Calculated properties

At the r²SCAN+rVV10 level, Bi2Te2Se(0001) [R-3m] covered by AlSb(111)A [F-43m], coincidence cell 2 shows a separation work of 0.460 J/m2, a closest atomic contact across the interface of 2.85 Å and a potential step due to the interface dipole of 0.107 eV. At the r²SCAN+rVV10 with HSE06 band edges level, Sr2Ge(100) [Pnma] covered by NiAl(111) [Pm-3m] (remark: this method failed a lab check: a barrier's change between two metals on one substrate) shows a Φ_Bn of 0.326 eV and a Φ_Bp of 0.457 eV. According to r²SCAN+rVV10 with HSE06 band edges, the BaAgSb(0001) [P63/mmc]/GaSe(0001) [P63/mmc] interface has a valence-band offset (film minus the substrate) of 2.13 eV and a conduction-band offset (film minus the substrate) of 0.688 eV. At the r²SCAN+rVV10 with HSE06 band edges level, the Cu2CdGeSe4(103) [I-42m]/CuInSe2(103) [I-42d] interface shows a valence-band offset (film minus the substrate) of 0.0356 eV and a conduction-band offset (film minus the substrate) of 0.122 eV. At the r²SCAN+rVV10 level, SnS(100) [Pnma] covered by La2O3(0001) [P-3m1] shows a separation work of 0.431 J/m2, a closest atomic contact across the interface of 2.32 Å and a potential step due to the interface dipole of -0.648 eV. At the r²SCAN+rVV10 with HSE06 band edges level, the P(010) [Cmce]/CaO2(001) [I4/mmm] interface shows a valence-band offset (film minus the substrate) of 1.28 eV and a conduction-band offset (film minus the substrate) of -3.44 eV. According to r²SCAN, δ′-Ti2N [I41/amd] has a mean atomic volume of 13 Å3/atom. As measured, Ti2N (I41/amd) has a volume of 12.58 Å³/atom (diffraction). At the r²SCAN+rVV10 level, P21/m ZrTe3(001) on I4/mcm Ta5Si3(110) shows a separation work of 1.99 J/m2, a closest atomic contact across the interface of 2.80 Å and a work function difference (film minus the substrate) of 0.837 eV. According to r²SCAN+rVV10, BaSnO3(110) [Pm-3m] covered by Na2S(111) [Fm-3m] has a separation work of 0.489 J/m2, a closest atomic contact across the interface of 2.20 Å and a potential step due to the interface dipole of -0.740 eV. According to r²SCAN+rVV10, ThO2(110) covered by TiAl(101) (remark: this method failed a lab check: a work of adhesion's change between two substrates) has an ideal work of separation (W_sep) of 1.26 J/m2, a work of adhesion (capped at twice the metal surface energy) of 1.26 J/m2 and an equilibrium contact angle of 113 degrees. At the r²SCAN+rVV10 with HSE06 band edges level, the HoN(100) [Fm-3m]/ZnO(11-20) [P63mc] interface (remark: 4f levels left out) shows a valence-band offset (film minus the substrate) of 1.98 eV and a conduction-band offset (film minus the substrate) of 0.287 eV. According to r²SCAN+rVV10, TiC(100) [Fm-3m] covered by YMg(100) [Pm-3m] has a separation work of 2.22 J/m2, a closest atomic contact across the interface of 2.39 Å and a work function difference (film minus the substrate) of -1.61 eV. According to r²SCAN, GaSc4N3 [P63/mmc, no. 194] has a shear modulus μ of 113 GPa and an E-modulus of 271 GPa. At the r²SCAN+rVV10 level, AgAuF4(101) [I4/mcm] covered by Cu3Al(100) [Pmmn] (remark: this method failed a lab check: work of separation) shows a separation work of 4.17 J/m2. According to r²SCAN+rVV10 with HSE06 band edges, the SiC(110) [F-43m]/CaMg2N2(0001) [P-3m1] interface has a valence-band offset (film minus the substrate) of 0.145 eV and a conduction-band offset (film minus the substrate) of -0.938 eV. According to r²SCAN, AgNbHf [P4/nmm, no. 129] has a density of 11.17 g/cm3, a decomposition energy ΔE_d (compound minus competing phases) of -4 meV per atom, a cohesive energy E_c of 5.31 eV atom⁻¹ and a DOS(E_F) of 0.78 per eV per atom.